Calculated properties

In2AsP [Cm]
functional: r²SCANh
enthalpy of mixing ΔH_mix from the P63mc end members InP and InAs: 5.673 meV/atom

rutile GeO2 [P42/mnm], +2% biaxial strain in the (110) plane
functional: HSE
calculated E_g (direct): 3.141 eV
observed: unstrained GeO2 (rutile, P42/mnm): band gap 4.68 eV (10 K, optical absorption)

IrCuSiS4 [Imma], on the lattice of CuIrGeS4
functional: HSE
calculated E_g (direct): 2.127 eV

Fe3Al [Fm-3m], +3.6% biaxial strain in the (111) plane
functional: r²SCAN
D(E) averaged from about 0.2 eV below to about 0.2 eV above E_F: 0.720 states/eV per atom
Fermi-surface average of v_F: 3.524 10⁵ m/s
degree of spin polarisation around E_F: -53.92 %
highest spin moment of any atom: 2.727 μ_B
strain energy: 25.03 meV/atom
mean biaxial stress (tension positive): 9.836 GPa
observed: unstrained Fe3Al (Fm-3m): ordered moment 1.46 μB (for Fe, Fe II site, average)

K2H2Te [C2/c]
functional: r²SCAN+SOC
formation enthalpy: -0.7 eV per atom

HfSc2Mg [Cmmm]
functional: HISS+SOC
cell volume per atom: 24 Å^3/atom

Mg2TiO4 [P-3m1]
functional: HSE
calculated band gap: 6.0 eV

TaNiSi [F-43m], at 15 GPa
functional: GGA-PBEsol
cell volume per atom: 14 Å^3/atom